Simulation summary

DFT-LDA run on triclinic InGa3P3As (space group P1), neutral In self-interstitial, 32-atom cell, from the pure elements (remark: doubtful: it includes the strain energy of another functional's geometry) finished: formation energy = 3.8 eV
DFT-LDA run on LaTe3, sheet finished: work function = 5.6 eV
r2SCAN meta-GGA run on thortveitite-type zinc pyrovanadate (remark: doubtful: it includes the strain energy of another functional's geometry) finished: formation energy = -2.2 eV/atom
PBE+D3(BJ) run on Hf2TeSe3 (space group P-3m1) finished: density of states within about 0.4 eV of the Fermi level = 0.159 states/eV per atom, shear modulus (Hill average) = 24.67 GPa, Young's modulus (Hill average) = 59.12 GPa, elastic constant C11 = 101.2 GPa, elastic constant C12 = 18.40 GPa, elastic constant C13 = 9.38 GPa
r2SCAN meta-GGA run on 2H-barium manganite (space group P63/mmc) finished: volume = 14 Å³/atom [expt.: volume = 13.54 Å³/atom (diffraction)]
revPBE run on hcp ruthenium (space group P63/mmc), substitutional Co impurity, 6.25% Co finished: density of states within about 0.4 eV of the Fermi level = 0.927 states/eV per atom
LAK run on orthorhombic Sc4AlInN6 (space group Cmmm), neutral N vacancy (site 2 of 4), 24-atom cell, from the pure elements (remark: doubtful: it includes the strain energy of another functional's geometry) finished: formation energy = 2.5 eV
DFT-LDA run on orthorhombic SiSn (space group Amm2), (0 1 0) slab, 16.9 Å film, hydrogen-capped (remark: doubtful: it includes the strain energy of another functional's geometry) finished: surface energy relative to the bulk and H2 molecules = 0.233 J/m²
DFT (PBE) run on NbSe2 (niobium diselenide), neutral antisite Se on the Nb sublattice in a sheet, 36-atom cell finished: work function = 5.0 eV
PET-OMAD-S (machine-learned potential) run on RhPbBi (space group Ima2) finished: bulk modulus = 92 GPa
RPBE run on tetragonal Ba2TiNbO6 (space group P4/mmm), Cl dopant on an O site (next to 1 Nb and 1 Ti), 8.33% Cl finished: density of states within about 0.4 eV of the Fermi level = 0.285 states/eV per atom
SevenNet-0 (machine-learned potential) run on RuIrGeSi (space group P4mm), (110) surface, 8.2 Å film finished: surface energy = 1.0 J/m2